Calculated properties

Calculations on ScLaO3 in P3m1 with r2SCAN meta-GGA yield a theoretical density of 5.544 g/cm³, an avg. NN distance rNN of 2.195 Å, a lattice constant a of 3.697 Å, a unit-cell parameter c of 5.866 Å and a mean bond length between the Sc site and its 4 nearest neighbours of 2.109 Å. In the lab, ScLaO3 (perovskite, Pnma) shows a density of 5.786 g/cm³ (from unit-cell volume).

Calculations on M'-YTaO4 in P2/c (-0.75% biaxial strain in the (001) plane) with HSE06@PBE yield a computed band gap of 5.94 eV. In the lab, YTaO4 (P2/c) shows an optical gap of 5.1 eV (at an unstated temperature, from absorption and luminescence, on a powder).

With DFT (PBE), we obtain for CdW6SiSe6 in P-6 a ΔEf of -0.02 eV per atom.

With PW91, we obtain for Ni2Pt3PdFe2 in Pmmm a density of states within about 0.2 eV of the Fermi energy of 0.855 states/eV per atom, a degree of spin polarisation around EF of -55.21 % and a max. atomic spin moment ms of 3.139 Bohr magnetons.

Calculations on Li2SnBr4Cl2 in I4/mmm with MACE-MPA-0 (machine-learned potential) yield a softest optical mode frequency at q = 0 (negative if unstable) of -166.6 cm-1.

Calculations on LuLaO3 in P3m1 with HSE06 hybrid DFT yield a computed min. direct gap of 6.002 eV. Experimentally, LuLaO3 (perovskite, Pnma) has an optical gap of 5.6 eV.

Calculations on GeSi2N4 in P2_1/m with PET-OMAD-S (machine-learned potential) yield a mean atomic volume of 11.1 Å³/atom.

Calculations on Al2CdGeO6 in R3 with DFT (PBE) yield a lattice constant a of 5.083 Å, a unit-cell parameter c of 13.45 Å, a theoretical density of 5.546 g/cm³, an avg. NN distance rNN of 1.920 Å, a minimum first-shell coordination distance d_min of Ge of 1.902 Å and a longest center-to-vertex distance in the Ge coordination polyhedron of 2.026 Å.

Calculations on B6P5N in P31m with revPBE yield a computed min. direct gap of 1.382 eV.

Calculations on ordered Sn0.125Si0.375Ge0.5 in P-4m2 (+1.6% uniaxial strain along [001], other dimensions held) with GFN1-xTB (tight binding) (remark: doubtful: the gap is so narrow that the bands may be inverted) yield a directional harmonic mean hole mass ⟨1/mh*⟩⁻¹ of 0.119 m0.

Calculations on Ge4S2SeTe in Pm with PBE0@PBE yield a computed min. direct gap of 1.812 eV.

With DFT (PBEsol), we obtain for CoFeCr2O6 in R3 (-1% biaxial strain in the (11-20) plane) a unit-cell parameter c of 13.32 Å, a theoretical density of 5.668 g/cm³, an avg. NN distance rNN of 1.910 Å, a minimum first-shell coordination distance d_min of Co of 1.925 Å, a longest center-to-vertex distance in the Co coordination polyhedron of 1.980 Å and a strain perpendicular to the (11-20) plane of 0.935 %.